DFT results

At the GGA-PBEsol level, Ba3WO6 in R-3 (remark: doubtful) shows a hole mass (harmonic mean over directions) of 3.901 m_e. According to PBE+D4, ordered InGa0.5Al0.5O3 in P-6m2 has a hole mass (harmonic mean over directions) of 1.886 m_e. According to revPBE+U, ordered Hf0.5Ti0.5S2 in P-4m2 has a hole mass (harmonic mean over directions) of 0.387 m_e. According to LDA, Sn3ZnO4 in P4mm has a hole mass (harmonic mean over directions) of 0.906 m_e. According to GLLB-SC, WSSe in Cm (+3% uniaxial strain along [010]) has a hole mass (harmonic mean over directions) of 0.706 m_e. According to rev-vdW-DF2, Sn5MgO6 in P4mm ((001) plane strained biaxially by +2.25%) has a hole mass (harmonic mean over directions) of 1.508 m_e, an energy relative to the unstrained cell of 8.539 meV/atom and a mean in-plane stress, positive in tension of 3.418 GPa. At the GGA-PBE level, ordered HfGe0.5Si0.5O4 in Pm shows a hole mass (harmonic mean over directions) of 1.806 m_e. At the GGA-PBEsol level, Na2H3CO4F in P21/m (-2% biaxial strain in the (010) plane) (remark: doubtful) shows a hole mass (harmonic mean over directions) of 4.871 m_e. At the PBE+D4 level, LiPO2H2 in C2/m shows a hole mass (harmonic mean over directions) of 4.122 m_e. According to AM05, a sheet of InS (+1.2% uniaxial strain along a shortest lattice vector) (remark: doubtful) has a hole mass (harmonic mean over directions) of 3.844 m_e. At the LAK level, t-ZrO2 (uniaxially strained by +1% along [001]) (remark: doubtful) shows a hole mass (harmonic mean over directions) of 1.374 m_e. According to GGA-PBE, Ba2SnTiO6 in P4/mmm ((110) plane strained biaxially by -1%) (remark: doubtful) has a hole mass (harmonic mean over directions) of 1.076 m_e. At the GFN1-xTB (tight binding) level, GeSi2N4 in R3m (uniaxially strained by -1.2% along [1-100]) (remark: doubtful) shows a hole mass (harmonic mean over directions) of 2.988 m_e. At the GFN1-xTB (tight binding) level, 3R-MoSSe (remark: doubtful: it relaxed to a cell whose proportions differ from the given one's by over 8%) shows a hole mass (harmonic mean over directions) of 1.193 m_e. At the r²SCAN+D3(BJ) level, cubic CsPbBr3 in Pm-3m shows a hole mass (harmonic mean over directions) of 0.168 m_e. Measurements on CsPbBr3 (Pnma) find a hole mass of 0.26 m_e (angle-resolved photoelectron spectroscopy). At the GGA-PBE level, wurtzite GaP in P63mc (-1.5% biaxial strain in the (0001) plane) shows a hole mass (harmonic mean over directions) of 0.254 m_e, an energy relative to the unstrained cell of 5.652 meV/atom and a mean in-plane stress, positive in tension of -2.972 GPa. As measured, unstrained GaP (F-43m) has a hole mass of 0.6 m_e (single value).